DFT results

At the HSE06 hybrid DFT level, aluminium nitride shows a calculated energy gap of 5.62 eV. Experimentally, it has a band gap of 6.02 eV.

According to HSE06 hybrid DFT, a slab cut parallel to the (110) plane of Zr-Ti-Cu compound Zr2TiCu (thickness of about 11 Å, with substitution of the outermost Cu by Mn) has a calculated energy gap of 0.00 eV.

According to r2SCAN meta-GGA, francium sodium lithium phosphide (Fr2Na3LiP2) (space group #6) has a calculated energy gap of 0.54 eV.

At the HSE06 hybrid DFT level, the (010) surface of Cu2SiS2Se (space group Imm2) (16.5 Å film) shows a calculated energy gap of 1.43 eV.

At the HSE03 level, niobium iron germanide (NbFeGe) (space group #62) shows a calculated energy gap of 0.00 eV.

According to DFT-LDA, Tl2CdGeSe4 (space group #121) has a calculated energy gap of 0.22 eV. As measured, Tl2CdGeSe4 (I-42m) has a band gap of 1.71 eV (tetragonal).

At the EV93 level, a two-dimensional crystal of zirconium(IV) fluoride (space group #68) (thickness of 2 layers) shows a calculated energy gap of 5.80 eV.

According to r2SCAN meta-GGA, the (110) surface plane of V-Au compound V3Au2 (space group #139) (8.6 Å thick layer) has a calculated energy gap of 0.00 eV.

At the SCAN0 level, Cu3VS2Te2 (space group #35) shows a calculated energy gap of 2.00 eV.

At the AM05 level, the (010) surface of HfNb11 (space group Cmmm) (7.0 Å film) shows a calculated energy gap of 0.00 eV.

At the DFT (PBEsol) level, the (100) surface plane of calcium manganese ruthenium silicide (CaMnRuSi2) (space group #119) (7.9 Å thick layer) shows a calculated energy gap of 0.00 eV.

At the HSE12s level, the (10-11) surface plane of Rh-Zn-Sn compound Rh2ZnSn4 (space group #166) (11.1 Å thick layer) shows a calculated energy gap of 0.00 eV.

At the HSE06 hybrid DFT level, the (001) RbHgSbSe3 surface (space group #14) (4.2 Å thick layer) shows a calculated energy gap of 1.84 eV. Measurements on bulk RbHgSbSe3 (P21/c) find an optical gap of 1.7 eV (roughly, at an unstated temperature, by diffuse reflectance).

According to DFT (PBEsol), the (10-11) surface plane of Zr-Ta-Ir-Ga compound ZrTa2Ir2Ga2 (space group #166) (11.1 Å thick layer) has a calculated energy gap of 0.00 eV.

According to BEEF-vdW, the (010) surface of Cd3Zn2Te5 (space group Cm) (4.5 Å film) has a calculated energy gap of 2.02 eV. Experimentally, Zn0.40Cd0.60Te (alloy, F-43m) has a band gap of 1.84 eV (film, 4.5 K, exciton photoluminescence plus binding energy).

According to HSE06 hybrid DFT, the (110) surface of Fe3Co2 (space group P4/mmm) (7.9 Å film) has a calculated energy gap of 0.00 eV.

According to r2SCAN50, cadmium mercury zinc selenide (CdHgZn3Se5) (space group #8) has a calculated energy gap of 3.55 eV.

At the HSE06 hybrid DFT level, scandium indium selenide (ScInSe2) (space group #166) shows a calculated energy gap of 0.54 eV.

According to DFT (PBEsol), the (100) surface plane of Y-Pd-Au compound Y2Pd2Au (space group #127) (7.4 Å thick layer) has a calculated energy gap of 0.00 eV.

At the HSEsol level, the (010) surface of Y3Zn2Al3 (space group Cmcm) (10.5 Å film) shows a calculated energy gap of 0.00 eV.

At the r2SCAN meta-GGA level, the La-Au-Ag compound La3Au2Ag3 (space group #189) shows a calculated energy gap of 0.00 eV.

At the PBEsol+DMFT level, the (110) surface plane of zirconium rhodium arsenide (ZrRhAs) (space group #216) (4.3 Å thick layer) shows a calculated energy gap of 0.42 eV.

According to HSE06 hybrid DFT, the (11-20) Y4SnC2Bi surface (space group #187) (7.2 Å thick layer) has a calculated energy gap of 0.00 eV.

According to DFT (PBEsol), a slab cut parallel to the (100) plane of barium indium phosphide (BaInP) (roughly 8 angstroms thick, using the ordered phase's crystallographic axes) has a calculated energy gap of 0.00 eV.